Computed values

Compound & Symmetry & System & measured & Theory & Remark & Result \\
\hline
orthorhombic TiNbSi$_4$(1 1 0) surface & F222 & film thickness 4.1 Å & - & DFT-PBE & - & N(E) within ~0.2 eV of E$_F$ 0.629 states/eV per atom \\
orthorhombic InGa$_2$As$_3$(1 1 0) surface & Cmc2$_1$ & film thickness 4.0 Å & - & DFT-PBE & - & electron affinity (EA) 3.49 eV \\
NbAs2 & C2/m & (110) surface, 9.3 Å film & - & DFT-PBEsol & - & WF 4.97 eV \\
monoclinic NiAu(0 0 1) surface & C2/m & film thickness 12.9 Å & - & vdW-DF-C09 & - & WF 5.05 eV \\
trigonal NiCuSb$_2$(10$\bar{1}$0) surface & P$\bar{3}$m1 & film thickness 3.5 Å & - & DFT-r2SCAN & - & surface energy γ 0.59 J/m2 \\
monoclinic In$_2$GaAl$_2$As$_5$ & Cm & - & - & DFT-PBE & - & mean atomic volume 25.8 A^3/atom \\
rhombohedral MoS$_2$ & - & sheet, 2 monolayers & MoS2 (2H monolayer, P63/mmc): ionisation energy = 6.02 eV (monolayer, UPS) & DFT (LDA) & doubtful & E$_{vac}$ − E$_{VBM}$ 5.50 eV \\
orthorhombic ZrSi$_2$(0 0 1) surface & Fddd & film thickness 8.9 Å & ZrSi2 (Cmcm): work function = 3.95 eV & DFT-PBEsol & - & WF 3.39 eV \\
zinc-blende AlAs & F-43m & (110) surface, 6.1 Å film & - & DFT-r2SCAN & doubtful: it includes the strain energy of another functional's geometry & surface energy γ 0.91 J/m2 \\
TaVW2O11 & R3m & - & - & PBE+D3(BJ) & - & m$_e$* 0.84 m_0 \\
tetragonal NbP(1 1 0) surface & I4$_1$md & film thickness 5.9 Å & - & PET-MAD-S 1.6 (machine-learned potential) & - & surface energy γ 2.19 J/m2 \\
trigonal SnSSe & P3m1 & sheet, 3 monolayers & - & PBE+D3 & - & theoretical smallest valence-to-conduction band gap at the same k-point 1.135 eV \\